Calculated properties

| Compound | Space group | System | Theory | Result | measured |
|---|---|---|---|---|---|
| CrMo<sub>4</sub>Nb | Cmmm | - | SevenNet-0 (machine-learned potential) | incompressibility 210 GPa | - |
| YRuPd | Imma | - | PBEsol | volume per atom 17.6 A^3/atom | - |
| C<sub>2</sub>H<sub>4</sub>O<sub>2</sub>SSe | Pc | at 1.5 gigapascals | PET-OMat-S+D3(BJ) (machine-learned potential) | volume per atom 10.6 A^3/atom | C2H4O2SSe (Pc) at ambient pressure: volume 11.87 Å³/atom (173 K, diffraction) |
| C<sub>6</sub>VZr<sub>5</sub> | C2/m | - | r2SCAN | volume per atom 12.4 A^3/atom | - |
| C<sub>2</sub>H<sub>8</sub>BrNOGe | P-1 | at 4.5 gigapascals | r2SCAN+D3(BJ) | calculated smallest valence-to-conduction band gap at the same k-point 4.327 eV | - |
| cadmium gallium oxide | P-42m | - | DD-r2SCANH | calculated smallest valence-to-conduction band gap at the same k-point 4.094 eV | CdGa2O4 (Fd-3m): band gap 3.5 eV (powder, diffuse reflectance) |
| stannite copper cadmium tin selenide | - | - | r2SCAN | lattice parameter along the a axis 5.856 Å; lattice constant c 11.47 Å; calculated density 5.691 g/cm3; average nearest-neighbour interatomic distance 2.473 Å; min. Cu–1NN distance 2.422 Å; longest Cu bond length in the first coordination shell 2.422 Å | a = 5.826 Å (tetragonal), density 5.76 g/cm³ (tetragonal) |
| BiSc<sub>2</sub>Se<sub>3</sub>Y<sub>2</sub> | Cmmm | - | PBEsol | ΔH<sub>f</sub> -1.50 eV/atom | - |
| vanadium digermanide | Fddd | - | PBEsol+DMFT | largest lasting magnetic moment of any d shell in the paramagnetic regime 0.356 Bohr magnetons; largest instantaneous d-shell magnetic moment 1.922 Bohr magnetons; quasiparticle mass enhancement 1.322 | - |
| Mg<sub>5</sub>Zr<sub>3</sub> | I4/mmm | ε<sub>biax</sub> = -4.5% in the (001) plane | MACE-MPA-0 (machine-learned potential) | volume per atom 21.3 A^3/atom | - |
| AlSc<sub>3</sub> | P4/mmm | at the lattice parameters of Pu<sub>3</sub>Al | r2SCAN-L | near-Fermi-level density of states (DOS, window half-width ≈ 0.4 eV) 1.450 states/eV per atom | - |
| V3Rh2Pt | P4/mmm | - | MACE-MPA-0 (machine-learned potential) | Hill-averaged shear modulus G<sub>H</sub> 102.6 GPa; polycrystalline Young's modulus (Hill) 267.2 GPa; second-order elastic constant C<sub>11</sub> 407.6 GPa; second-order elastic constant C<sub>12</sub> 94.65 GPa; second-order elastic constant C<sub>13</sub> 159.6 GPa; second-order elastic constant C<sub>33</sub> 383.0 GPa | - |